First-principles data

Compound	Space group	experimental value	Functional	Calculated band gap [eV]
CsClF	I4/mmm	-	r2SCAN+rVV10	3.54
NaVO3	R3c	NaVO3 (C2/c): band gap = 3.1 eV (powder, 295 K, diffuse reflectance)	HSE06	3.48
Ra₂LaTaO₆	C2/m	-	GW (G0W0 from r2SCAN)	5.32
Cs2PbI2F2	I4/mmm	-	HSE06	3.82
beta-potassium ditelluride	P6₃/mmc	-	HSE06	1.45
InTeI	Pnnm	-	HSE06 with spin-orbit coupling	1.81
chalcopyrite-type CuPN₂	-	-	r²SCAN	2.13
TiAuAl	P6₃/mmc	-	r²SCAN	0.00
Cu₂C₆N₅H₄Br	Cc	-	DD-r2SCANH with spin-orbit coupling	3.10
CaSn(BO3)2	R-3	-	HSE06	5.96
HgGa2Se4	I-42m	HgGa2Se4 (defect chalcopyrite, I-4): band gap = 1.95 eV (298 K)	HSE06	1.65
Na2Ti2As2N	I4/mmm	-	r2SCAN+rVV10	0.00